Q: What does TPSS give for cubic cesium calcium tribromide?
A: The CBM effective mass is 0.34 m_0.

Task: estimate the DFT (PBE) result for rhombohedral InAlSb2 (R3m, rhombohedral).
Answer: volume 33 Å³ per atom

Task: estimate the PET-OMat-S (machine-learned potential) result for tetragonal Na3AsSe4 (P-42_1c, tetragonal).
Answer: volume 26 Å³ per atom

Q: What does DFT (PBEsol) give for tetragonal HfZrSi2Se8 (I-4m2, tetragonal)?
A: The direction-averaged hole mass mh (harmonic mean) is 0.841 m_0.

Task: estimate the DFT (LDA) result for α-stannous sulfide.
Answer: volume 23 Å³ per atom
Experiment gives it a volume of 24.54 Å³/atom (diffraction).

Q: What does DFT (LDA) give for monoclinic Ge3Si5 (Cm, monoclinic)?
A: The direction-averaged hole mass mh (harmonic mean) is 0.147 m_0.

Task: estimate the PBE+D3(BJ) result for hexagonal TaWS4 (P-6m2, hexagonal).
Answer: a 3.228 angstrom, lattice constant c 12.02 angstrom, calculated density 7.546 g cm⁻³, average nearest-neighbor distance 2.437 angstrom, shortest W–X distance (X in the first shell) 2.422 angstrom and distance from tungsten to the furthest atom in its first coordination sphere 2.422 angstrom

Q: What does PBE+SOC give for cubic calcium monosulfide (Fm-3m, cubic) (at the lattice parameters of SrS)?
A: The calculated direct gap Eg,dir is 3.101 eV.
When unstrained CaS (NaCl structure, Fm-3m) is measured, the smallest direct gap is 5.34 eV (2 K, at X).